Mg2STe (space group Cm)
functional: PBE
mean distance d_avg of the 4 nearest atoms from the Mg site: 2.645 angstrom

CdIn2SiO6 (space group P-6m2)
functional: r2SCAN+D3(BJ)
volume: 12.5 A^3/atom

GaAlAsSb (space group Pm)
functional: PBE
remark: doubtful: the gap is so narrow that the bands may be crossed or inverted
calculated electronic band gap: 0.04 eV

CrMnO4 (chromium manganese oxide) (space group Cmmm), at 15 GPa
functional: PBE
net magnetization: 0.15 μB per atom
lab value: Mn0.5Cr0.5O2 (alloy, orthorhombically distorted rutile, CaCl2 type, Pnnm) at ambient pressure: saturation moment per atom = 0.107 μB

Li2TaSbO6 (space group R3), [0001]–[11-20] shear strain: +1.5%
functional: PBEsol
E_strained − E_unstrained: 0.928 meV/atom
tangential stress: 1.863 GPa

HfSiC2 (space group P3m1)
functional: r²SCAN
volume: 13.0 A^3/atom

Pb2HfSnO6 (space group Pmm2)
functional: PBEsol
remark: doubtful
hole conductivity effective mass (directional harmonic mean): 0.922 m0

rutile MgF2, -2.4% (001) biaxial strain
functional: PBEsol
low-frequency dielectric constant: 5.5
lab value: unstrained MgF2 (P42/mnm): static permittivity = 5.5

Fe2PtNi9 intermetallic (space group Cmmm), uniaxially strained by +0.8% along [100]
functional: PBEsol
mean density of states in a window of roughly ±0.4 eV centred on EF: 1.097 states/eV per atom
near-EF spin polarization: -50.37 %
largest atomic spin magnetic moment: 2.820 μB
E_strained − E_unstrained: 0.477 meV/atom
applied uniaxial stress (σ > 0 for tension): 2.039 GPa

Mn2Fe2Co10NiPd (space group I4/mmm), -1% biaxial strain in the (001) plane
functional: PBEsol
relative change in the (001) interplanar spacing: 1.094 %

In2Ga2AlP5 (indium gallium aluminum phosphide) (space group R3m), at 1 GPa
functional: PBE+D3(BJ)
calculated electronic band gap: 0.91 eV

SnSi2O6 (space group C222)
functional: SevenNet-0+D3(BJ) (machine-learned potential)
formation enthalpy: -2.34 eV/atom

LiInTe2 (lithium indium telluride) (space group I4/mcm)
functional: PBE
volume: 29.7 A^3/atom

tetragonal SrTiO3, [110]–[001] shear strain: +4.5%
functional: rigid-ion Morse (force field)
remark: doubtful
E_strained − E_unstrained: 9.634 meV/atom
tangential stress: 5.695 GPa

MgGe2ZrO5 (space group P3m1), -0.75% biaxial strain in the (0001) plane
functional: optB88-vdW
remark: doubtful
me*: 0.71 m0

Ni3Pd (space group C2/m)
functional: EAM (force field)
Voigt–Reuss–Hill shear modulus: 59.91 GPa
VRH Young's modulus: 159.3 GPa
VRH Poisson's ratio: 0.330
longitudinal wave speed cL in a polycrystal: 4.913 km s⁻¹
S-wave velocity of the polycrystalline material: 2.478 km s⁻¹
ΘD (elastic): 361.1 K

Mg3Pb3Zn2S8 (magnesium lead zinc sulfide) (space group C2/m), with the lattice vectors of Mg3Cd3Zn2S8
functional: PBE
calculated electronic band gap: 0.68 eV

LuCo4B4 (lutetium cobalt boride) (space group P4_2/nmc)
functional: PBE
net magnetization: 0.00 μB per atom

Co2Ni2PtSi3 (cobalt nickel platinum silicide) (space group Pm)
functional: SevenNet-l3i5 (machine-learned potential)
remark: doubtful: it relaxed to a cell whose proportions differ from the given one's by over 8%
formation enthalpy: -0.36 eV/atom

stishovite (SiO2), at 8 GPa
functional: MACE-MPA-0+D3(BJ) (machine-learned potential)
c44: 253.1 GPa
lab value: SiO2 (P42/mnm) at ambient pressure: C44 = 258 GPa (single crystal, Brillouin scattering)

HgGaSSe (space group R3m), with the lattice vectors of InGaSSe
functional: LDA
calculated electronic band gap: 0.00 eV

Hf2VO6 (hafnium vanadium oxide) (space group P-3m1)
functional: PBE
net magnetization: 0.11 μB per atom

MgGaAlO4 (magnesium gallium aluminum oxide) (space group Imma), +3% equibiaxial strain in (001), other strain components zero
functional: PET-OMAD-S (machine-learned potential)
E_strained − E_unstrained: 20.48 meV/atom
average in-plane stress (σxx + σyy)/2 (tensile > 0): 10.19 GPa

LiC (lithium carbide) (space group Immm), -1% (001) biaxial strain
functional: MACE-MPA-0 (machine-learned potential)
volume: 11.5 A^3/atom
lab value: unstrained LiC (Immm): volume = 11.99 Å³/atom (diffraction)

PtSSe, isolated sheet, in-plane εxx = εyy = +1.5%
functional: r²SCAN
ionisation energy: 6.17 eV

LiCo3C (lithium cobalt carbide) (space group Pm-3m)
functional: PET-OMat-S (machine-learned potential)
compression modulus: 168 GPa

In2GaSb3 (indium gallium antimonide) (space group P3m1)
functional: MACE-MPA-0 (machine-learned potential)
compression modulus: 43 GPa

RuFeNiAl intermetallic (space group F-43m)
functional: PBEsol
mean density of states in a window of roughly ±0.2 eV centred on EF: 0.829 states/eV per atom
average band velocity magnitude at EF: 2.388 10⁵ m/s
near-EF spin polarization: -62.88 %
largest atomic spin magnetic moment: 2.855 μB

HfSeS (space group P-3m1), +3% biaxial strain in the (0001) plane, other dimensions held
functional: PBEsol0
calculated electronic band gap: 1.91 eV

Mo3ReS7Te (space group P3m1)
functional: r2SCAN+rVV10
remark: doubtful: it includes the strain energy of another functional's geometry
formation enthalpy: -0.80 eV/atom

CdTe (cadmium telluride) (space group Fm-3m), with the lattice vectors of MnTe
functional: PBE
average band velocity magnitude at EF: 6.697 10⁵ m/s
Voigt–Reuss–Hill shear modulus: 30.95 GPa
VRH Young's modulus: 84.80 GPa
c11: 209.6 GPa
c12: 58.21 GPa
c44: 15.28 GPa
lab value: CdTe (F-43m): Young's modulus = 38.1 GPa (literature aggregate value); unstrained CdTe (F-43m): shear modulus = 14 GPa (polycrystal, 298 K)

In5Al3P7As (space group Cm), -1.5% (001) biaxial strain
functional: PBEsol
volume: 23.4 A^3/atom